strontium monotelluride(10-10) surface (P6_3/mmc, No. 194), 11.9 Å film / vdW-DF2 / CBM depth below vacuum: 3.19 eV [lab value: SrTe (Fm-3m): electron affinity = 2.4 eV (temperature dependence of conductivity and thermionic emission)]
V6Mo5Ir intermetallic (Immm, No. 71), point defect Ir_Mo^0 (site 2 of 3), 24-atom cell, from the pure elements / DFT (PBEsol) / E_form: -1.00 eV
AgBiTe2 (R-3m), I substituting for Te, 1 in 14 / DFT-LDA (remark: doubtful) / density of states within about 0.4 eV of the Fermi energy: 0.234 states/eV per atom
WO3 (Pbcm), S substituting for O (site 1 of 3), 1 in 24 / r2SCANh / computed largest spacing between adjacent energy levels near the Fermi level: 1.708 eV / computed energy gap between occupied and unoccupied states: 1.708 eV [lab value: undoped WO3 (monoclinic, P21/c): band gap = 2.61 eV (powder, UV-vis diffuse reflectance)]
MnNiZn6 intermetallic (P4/mmm, No. 123) / OFR2 / magnetic moment per atom: 0.37 Bohr magnetons per atom
Li3PTe2Se2 (Pc, No. 7) / BLYP / average electron effective mass: 0.79 m0
Ti5Si3 (I4/mcm) / HSE03 / density of states within about 0.4 eV of the Fermi energy: 0.843 states/eV per atom
Fe7Co2 intermetallic (P-3m1, No. 164), (0001) surface plane, 14.6 Å film / r2SCAN+rVV10 / computed energy band gap: 0.00 eV
MgZn3Si2O8 (Imm2, No. 44), point defect Au_Mg, 1 in 4 / MACE-MPA-0 (machine-learned potential) / ΔE_sub: 6.34 eV
zirconium titanium gallium antimonide (Zr3Ti3GaSb2) (P-62m, No. 189) / r2SCAN+SOC (remark: doubtful: it includes the strain energy of another functional's geometry) / ΔHf: -0.73 eV atom⁻¹
BiSO3F (P2_1/m, No. 11) / DFT (PBEsol) / average electron effective mass: 0.69 m0
CmPd3(111) surface (Pm-3m, No. 221), 7.1 Å film / hybrid DFT (HSE06) (remark: not the ground state; doubtful: it includes the strain energy of another functional's geometry) / surface energy: 1.28 J m⁻²